AM05 run on orthorhombic Pb₄CdS₂Se₃ in Imm2 finished: volume = 36.0 Å³/atom
DFT (PBEsol) run on BeCd3S2Te2 in Cm finished: volume = 25.7 Å³/atom
HSE06 hybrid DFT run on orthorhombic VTaZn₃O₈ in Cmc2₁ finished: volume = 11.8 Å³/atom
PET-OMAD-S+D3(BJ) (machine-learned potential) run on ZrPtS3Se in Cm finished: volume = 19.0 Å³/atom
HSE06 hybrid DFT run on monoclinic ordered LaYP₀.₅Sb₀.₅Bi in P2/m, +1.2% (100) biaxial strain finished: volume = 31.6 Å³/atom
PET-OMat-S (machine-learned potential) run on rhombohedral ordered BaS₀.₅Se₀.₅ in R-3m finished: volume = 35.5 Å³/atom
rVV10 run on orthorhombic ScLuS₂BrCl in Pmm2 finished: volume = 25.7 Å³/atom
r2SCAN meta-GGA run on CdBeSSe in Pmn21 finished: volume = 20.9 Å³/atom
HSE06 hybrid DFT run on orthorhombic LaBr₂I in Cmcm (remark: doubtful: it relaxed to a cell whose proportions differ from the given one's by over 8%) finished: volume = 37.9 Å³/atom
r2SCAN meta-GGA run on trigonal Ru₃W₂Ta₄ in P-3m1 finished: volume = 16.0 Å³/atom
r2SCAN meta-GGA run on orthorhombic CuNaSe in Cmcm, under an applied pressure of 6 GPa finished: volume = 18.4 Å³/atom; vs measured: CuNaSe (P4/nmm) at ambient pressure: volume = 19.11 Å³/atom (diffraction)
r²SCAN+SOC run on monoclinic In₄PN₂Sb in Pm finished: volume = 21.7 Å³/atom